Simulation summary

| crystal | space group | system | theory | remark | result | expt. |
|---|---|---|---|---|---|---|
| SnGeF6 | Fm-3m | - | r2SCAN0 | - | net magnetization 0.00 Bohr magnetons per atom | - |
| InGa15Mo8O48 | Fmm2 | - | r2SCANh | - | calculated VBM–CBM gap 1.88 eV | - |
| AgZnGaTe3 | I-42d | - | r2SCAN+rVV10, with faces that a learned potential relaxed and DFT didn't | - | formation energy of a 5 nm nanoparticle from MLIP-relaxed slabs (no DFT relaxation) -0.263 eV atom⁻¹ | - |
| TiPt12In3 | P4/mmm | - | r²SCAN | - | ΔHf -0.58 eV atom⁻¹ | - |
| Na2Sn(OH)6 | R-3 | - | r2SCAN+rVV10 | - | elastic shear modulus 24 GPa; modulus of elasticity 59 GPa | - |
| La8Pt17Sb14 | I4cm | - | r²SCAN | - | ΔHf -1.00 eV atom⁻¹ | - |
| Ba2MoO4 | I4/mmm | no spin | r²SCAN | - | average volume per atom 15.5 Å³ per atom | - |
| NiPd4 | I4/mmm | - | r²SCAN | - | elastic shear modulus 67 GPa; modulus of elasticity 179 GPa | - |
| DyTiSi | P4/nmm | spin polarisation off | r²SCAN | - | ΔHf -0.71 eV atom⁻¹ | - |
| (112)-oriented Ni2B surface | I4/mcm | spin polarisation off | PBEsol | - | vacuum work function 4.99 eV | - |
| CdV2O4 | I41/a | - | r2SCAN+U | - | average volume per atom 11.8 Å³ per atom | CdV2O4 (Fd-3m): volume 11.74 Å³/atom (diffraction) |
| beta-Gd2B4O9 | - | - | r²SCAN | - | calculated VBM–CBM gap 4.62 eV | - |
| Ce3Pd3Bi4 | I-43d | - | r2SCAN+rVV10 | - | ΔHf -0.89 eV atom⁻¹ | - |
| Pt5Ge2 | C2/c | - | r²SCAN | - | elastic shear modulus 55 GPa; modulus of elasticity 150 GPa | - |
| V5GeSi2 | I4/mcm | - | PBEsol | - | elastic shear modulus 126 GPa; modulus of elasticity 311 GPa | - |
| NaAgBi | P-6m2 | - | r2SCAN+rVV10 | - | ΔHf -0.20 eV atom⁻¹ | - |
| Y6Cu2Ag | Immm | neutral Cu vacancy, Cu-rich | r2SCAN+rVV10 | - | formation energy E_f 0.79 eV | - |
| MgCdZn2Se4 | I-4 | - | r2SCAN+rVV10 | - | average volume per atom 24.7 Å³ per atom | - |
| RbC2O2 | C2/m | - | HSE06 | - | calculated min. direct gap 4.31 eV; calculated fundamental gap including spin–orbit effects 4.20 eV | - |
| (121)-oriented perovskite DyGaO3 surface | - | - | r²SCAN | 4f levels left out | ionization energy 6.64 eV | - |
| SrAuIn2 | Cmcm | - | r²SCAN | - | calculated density 8.37 g/cm^3; cohesion energy 3.14 eV atom⁻¹; total DOS at the Fermi energy 0.31 per eV per atom | - |
| CoAl5 | I4/mcm | - | r²SCAN | - | average vacancy-set energy 1.25 eV | - |
| (110)-oriented Mo3Zn3N surface | Fd-3m | - | r²SCAN | - | surface formation energy 2.20 J m⁻² | - |
| (0001)-oriented hexagonal SrAl2O4 surface | P6322 | atoms: as cut | r2SCAN+rVV10 | from the mean of two faces 1.4 eV apart | ionization potential (semilocal DFT) 4.64 eV; semilocal electron affinity χ = E_vac − EC 0.65 eV | - |
| Ca2Sn3O8 | C2/m | - | r²SCAN | - | Wulff shape elongation 1.049; flatness of the Wulff construction 1.41; Wulff area ratio A_{hkl}/A_total for the dominant form 34 %; area-averaged γ of the equilibrium crystal shape (ECS) 1.06 J m⁻²; formation energy ΔEf for a 5 nm crystallite -2.217 eV atom⁻¹; sphericity Ψ of the equilibrium particle shape 0.91 | - |
| Zr3BSe3 | P21/m | - | r²SCAN | - | net magnetization 0.00 Bohr magnetons per atom | - |
| SbAs3Se6 | P21/m | - | DD-RSH-CAM with spin-orbit coupling | - | calculated VBM–CBM gap 0.86 eV | - |
| (101)-oriented Fe8Ga surface | I4/mmm | - | r²SCAN | - | vacuum work function 4.04 eV | - |
| FeSi-type RuSi | - | elements: metals | r²SCAN | - | minimum site-exchange energy of two unlike atoms 2.71 eV | - |
| AlGeSe | R-3m | - | r2SCAN+rVV10 | - | average volume per atom 24.2 Å³ per atom | - |
| Tl2GeF6 | P-3m1 | - | derived from HSE06, and from the study of self-trapping (r2SCAN, with the carrier's self-interaction removed), with any spin-orbit correction | - | calculated energy gap, corrected for any spin-orbit coupling, minus the depth of the self-trapped hole (STH) state measured from the VBM 2.53 eV | - |
| theta-Al2O3 | - | - | PBEsol | - | net magnetization 0.00 Bohr magnetons per atom | - |